Calculated properties

At the PBEsol level, AgAl6Cu [Fm-3m] shows a ρ(300 K) of 6.5 micro-ohm cm.

According to PBEsol, Zr4CdSiC2 [P-6m2] (remark: doubtful) has a ρ(300 K) of 47.8 micro-ohm cm.

According to PBEsol, ordered ScGa0.5Al1.5 [Pmm2] has a ρ(300 K) of 16.9 micro-ohm cm.

According to r²SCAN, HfRh2Zn [P4/mmm] has a ρ(300 K) of 12.6 micro-ohm cm.

At the PBEsol level, Pt5InP [P4/mmm] shows a ρ(300 K) of 16.0 micro-ohm cm.

At the r²SCAN level, C2Si2TaV3 [P3m1] (at the lattice parameters of TaV3Ga2C2) shows a ρ(300 K) of 36.4 micro-ohm cm.

At the PBEsol level, AuGeLu [P63mc] (remark: doubtful) shows a ρ(300 K) of 69.2 micro-ohm cm. Experimentally, it has a resistivity of 90 μΩ cm (polycrystal, 300 K).

At the PBEsol level, Ca2Ga3Ge [Cm] shows a ρ(300 K) of 49.1 micro-ohm cm.

At the PBEsol level, BaAgInGa2 [Imm2] shows a ρ(300 K) of 19.6 micro-ohm cm.

According to r²SCAN, AuMg3Rh2 [Cmmm] (at the lattice parameters of Mg3Rh2Ni) has a ρ(300 K) of 3.9 micro-ohm cm.

At the PBEsol level, As2BaRu [R-3m] shows a ρ(300 K) of 49.3 micro-ohm cm.

According to PBEsol, LaIr3Cu2 [P6/mmm] has a ρ(300 K) of 40.7 micro-ohm cm.

At the r²SCAN level, Sc2Si [P-62m] (remark: doubtful) shows a ρ(300 K) of 119.6 micro-ohm cm.

According to r²SCAN, CN3NbW3 [Amm2] has a ρ(300 K) of 27.7 micro-ohm cm.

At the PBEsol level, BaCa2Al [P4/mmm] (on the lattice of BaCa2Mg) shows a ρ(300 K) of 64.7 micro-ohm cm.

At the PBEsol level, TaV3Ge2C2 [P3m1] shows a ρ(300 K) of 25.2 micro-ohm cm.